First-principles data

| Crystal | Space group | System | Functional | Theoretical Eg (direct) [eV] | expt. |
|---|---|---|---|---|---|
| ordered Sn0.5Ge0.5Se0.5Te0.5(11-20) surface | R3m, rhombohedral | 14.9 Å slab | HSE06 | 0.898 | - |
| ordered W0.5Mo0.5S1.5Se0.5 | Cm, monoclinic | - | vdW-DF-cx | 1.508 | - |
| Al2GaP3(100) surface | I-4m2, tetragonal | 7.8 Å slab | PBE | 1.788 | - |
| MoSSe | Cm, monoclinic | atomically thin sheet, 1 monolayer | HSE06@PBE | 2.166 | - |
| ordered Ge0.75Si0.25(100) surface | C2/m, monoclinic | 6.5 Å layer with hydrogen surface passivation | r2SCAN | 1.359 | - |
| hexagonal lanthanum oxide(0001) surface | - | 6.0 Å slab | r2SCAN | 4.581 | La2O3 (C-form, Ia-3): optical gap 5.6 eV (film, onset of strong absorption, UV absorption edge) |
| ZrSiO4 | I41/amd | - | PBE0@PBE | 7.913 | - |
| ordered GaSe0.5S0.5 | P63mc, hexagonal | - | LDA | 1.082 | - |
| cadmium telluride(110) surface | - | 9.3 Å slab | GLLB-SC | 2.389 | bulk CdTe (F-43m): band gap 1.47 eV (direct) |
| cubic gallium nitride(110) surface | - | 4.8 Å slab | GLLB-SC | 3.242 | bulk GaN (zincblende, F-43m): band gap 3.23 eV (direct, modulated photoreflectance) |
| SnHfO4(100) surface | P21/m, monoclinic | 11.3 Å slab | PBE | 2.018 | - |
| HfCs2S3(010) surface | P21/m, monoclinic | 7.7 Å slab | HSE06@PBE | 3.683 | - |
| ordered W0.5Mo0.5Se2 | Cm, monoclinic | atomically thin sheet, 1 monolayer | rev-vdW-DF2 | 1.500 | bulk W0.5Mo0.5Se2 (alloy, P63/mmc): smallest direct gap 1.6 eV (80 K, reflectance) |
| AgYTe2(100) surface | P-421m, tetragonal | 10.4 Å slab | HSE06 | 1.219 | - |
| zincblende mercury telluride(110) surface | - | 9.4 Å slab | HSEsol | 1.137 | bulk HgTe (F-43m): band gap 0.0 eV (300 K) |
| Janus SnSSe | P3m1 | sheet, 4 layers | HSE06@PBE | 1.489 | - |
| ordered InCl0.5Br0.5 | Amm2, orthorhombic | atomically thin sheet, 1 monolayer | GLLB-SC | 4.082 | - |
| Zn2PI | R3m, rhombohedral | atomically thin sheet, 2-layer | HSE06@PBE | 1.987 | - |
| ordered InP0.5As0.5 | I-42d, tetragonal | - | HSE06@PBE | 0.798 | - |
| zincblende mercury selenide(110) surface | F-43m, cubic | 6.6 Å slab | HSE06 | 1.448 | bulk HgSe (F-43m): band gap 0.0 eV (zero-gap material) |
| 2H delafossite silver cobalt oxide | - | - | HSEsol | 2.923 | - |
| β-Si3N4 | P63/m | (0001) surface, 5.8 Å film | PBE0@PBE | 4.415 | bulk Si3N4 (cubic spinel, Fd-3m): band gap 4.8 eV (powder, soft X-ray absorption and emission spectroscopy) |
| ordered Ga0.25Al0.75N | Cm, monoclinic | - | GLLB-SC | 5.423 | Ga0.25Al0.75N (alloy, wurtzite, P63mc): band gap 5.25 eV (film, 300 K, deep-UV photoluminescence) |
| gamma-In2S3 | P-3m1 | sheet, 3 layers | PBE+D3(BJ) | 0.852 | bulk In2S3 (β, tetragonal, spinel type, I41/amd): smallest direct gap 2.03 eV |